DFT results

## LaAg5S4 [C2/m]
PBE0-1/3 results
computed E_gap: 2.41 eV

## r-boron nitride [R3m], +3% [1-100]/[11-20] shear strain
LDA results
computed E_gap: 3.80 eV
expt.: unstrained BN (3-layer polytype, R3m): optical gap 5.95 eV (8 K, micro-photoluminescence)

## tetragonal Cu1 O1 Pb1 S1 [P4/nmm]
LDA results
computed E_gap: 0.00 eV

## rhombohedral As4 Te3 [R-3m]
HSE06+D3(BJ) results
computed E_gap: 0.00 eV

## Te2Se [R3m], +2.4% biaxial strain in the (0001) plane, other dimensions held
r²SCAN results
computed E_gap: 0.41 eV

## tetragonal Cd1 Pb4 S4 Te1 [I4/m], -0.5% uniaxial strain parallel to [100]
HSE06 results
computed E_gap: 1.24 eV

## tetragonal Cu2 Ge2 U1 [P4/nmm]
HSE12s results
computed E_gap: 0.00 eV
expt.: Cu2 Ge2 U1 (ThCr2Si2 type, I4/mmm): band gap 0 eV (a metal, no gap)

## KNbO3 [Pm-3m], +1% uniaxial strain along [001]
HSE06 results
computed E_gap: 2.81 eV

## tetragonal Re4 Ti1 W2 [I4mm]
r2SCAN+rVV10 results
computed E_gap: 0.00 eV

## Cd4Hg2SeTe5 [Cm], at 3 GPa
HSE06 results
computed E_gap: 1.01 eV

## rhombohedral O8 Pd4 Sr1 [R-3m], under biaxial strain of +3% in the (0001) plane, other dimensions fixed
r²SCAN results
computed E_gap: 0.00 eV

## monoclinic Cu1 Nb1 O3 [P21/c], biaxially strained by +1% in the (001) plane
HSE12s results
computed E_gap: 2.13 eV
expt.: unstrained Cu1 Nb1 O3 (monoclinic, C2/m): band gap 2.0 eV